Computed values

With PET-OMAD-S (machine-learned potential), we obtain for tetragonal HfTiLi in P4/nmm a c44 of 27.36 GPa, an isotropic Poisson ratio (VRH) of 0.324, a polycrystalline longitudinal sound velocity of 3.148 km s⁻¹, a polycrystalline transverse sound velocity of 1.606 km s⁻¹ and a θ_D from the mean sound velocity of 202.1 K.

Calculations on tetragonal ZrHf2CuN in P4/mmm with DFT (LDA) (remark: without LO-TO splitting) yield a maximum zone-center phonon frequency (no LO-TO splitting) of 671 cm-1.

With vdW-DF-cx, we obtain for KAlSiO4 in I-4 a computed band gap E_g of 4.8 eV.

With HISS, we obtain for trigonal Pb2HgZnS4 in P3m1 a volume per atom of 28 A^3/atom.

Calculations on monoclinic YScGe2O7 in C2 with TASK yield a computed minimum direct band gap of 6.131 eV.

With DFT-r2SCAN, we obtain for MgBeC4 in Cmmm a mass density of 1.986 g/cm3, an average distance from each atom to its closest neighbor of 1.488 angstrom, an a of 4.721 angstrom, a b-axis lattice constant of 5.663 angstrom, a cell length c of 5.087 angstrom and a mean bond length between the Be site and its 10 nearest neighbours of 2.555 angstrom.

Calculations on orthorhombic HfTi2Ag2NiAl3 in Amm2 with DFT-HSE06 yield an average DOS within approximately ±0.2 eV of the Fermi level of 0.387 states/eV per atom.

Calculations on triclinic NaCuHgGeSSe3 in P1 with DFT-PBEsol yield a B_0 of 43 GPa.

Calculations on tetragonal ZnSc2SnN4 in I-4 with DFT-r2SCAN (remark: without LO-TO splitting) yield a maximum zone-center phonon frequency (no LO-TO splitting) of 638 cm-1.

With vdW-DF3-opt2, we obtain for orthorhombic TiIrRhPt in Pmmm an average DOS within approximately ±0.2 eV of the Fermi level of 0.499 states/eV per atom and an avg. Fermi velocity v_F of 5.300 10⁵ m/s.

With PET-OMat-S (machine-learned potential), we obtain for BaTiV2O8 in P-3m1 an arithmetic mean of the Voigt and Reuss shear moduli of 30.19 GPa, a Young's modulus E in the Hill approximation of 78.61 GPa, a c11 of 136.0 GPa, a c12 of 69.48 GPa, a c13 of 34.10 GPa and a c33 of 82.51 GPa.

Calculations on orthorhombic CaSe3 in Aea2 with DFT-r2SCAN yield an electron effective mass m* of 0.38 m₀.

Calculations on trigonal TaSi2C3 in P3m1 with DFT-PBEsol yield a wavenumber of the lowest-lying optical phonon at the Brillouin zone centre (negative if imaginary) of 83.66 cm-1.

Calculations on cotunnite HfO2 in Pnma (-2.4% biaxial strain in the (001) plane) with DFT-PBEsol yield a volume per atom of 10 A^3/atom. In the lab, unstrained HfO2 (P21/c) shows a volume of 11.53 Å³/atom (diffraction).

Calculations on tetragonal Pt2AgAu5 in I4/mmm (uniaxial strain ∥ [110]: -3%) with DFT-PBEsol yield a wavenumber of the lowest-lying optical phonon at the Brillouin zone centre (negative if imaginary) of 56.09 cm-1.

Calculations on Rb2PdCl3Br in Amm2 with DFT-r2SCAN (remark: doubtful) yield an electron effective mass m* of 1.14 m₀.

Calculations on β-Ga2O3 (uniaxial [100] strain of -2.4%, laterally clamped) with PBE0 yield a computed minimum direct band gap of 5.013 eV. As measured, unstrained Ga2O3 (β, C2/m) has a smallest direct gap of 4.9 eV (ARPES).

With DFT-PBEsol, we obtain for tetragonal Ag2ZnPbTe4 in I-4 a formation enthalpy of -0.1 eV atom⁻¹.

With r²SCAN+rVV10, we obtain for orthorhombic PtPO2F6 in Cmmm an average DOS within approximately ±0.2 eV of the Fermi level of 0.359 states/eV per atom, a spin polarization ratio near the Fermi energy of -95.85 % and a maximum spin magnetic moment on a single atom of 0.392 μ_B.

With DFT-r2SCAN, we obtain for trigonal Ga2InN2As in P3m1 (remark: doubtful) a ρ_ab (phonon-limited, 300 K) of 36.37 μΩ·cm, an e-ph resistivity at 300 K (I ∥ c) of 85.31 μΩ·cm, an electron-phonon coupling strength λ of 0.219 and a conduction-electron mean free path at 300 K of 19.31 nm.

With SCAN, we obtain for trigonal SrZrP2O8 in P-3m1 a computed band gap E_g of 4.3 eV.

Calculations on rhombohedral Mg2YNbO6 in R3 with optB86b-vdW (remark: doubtful: it includes the strain energy of another functional's geometry) yield a formation enthalpy of -3.1 eV atom⁻¹.

Calculations on monoclinic Al2CrN3 in C2/m (using the Sc2CrN3 cell parameters) with PBE0 yield a maximum spin magnetic moment on a single atom of 2.807 μ_B.

With DFT-HSE06, we obtain for MgPb2S3 in Immm a volume per atom of 24 A^3/atom.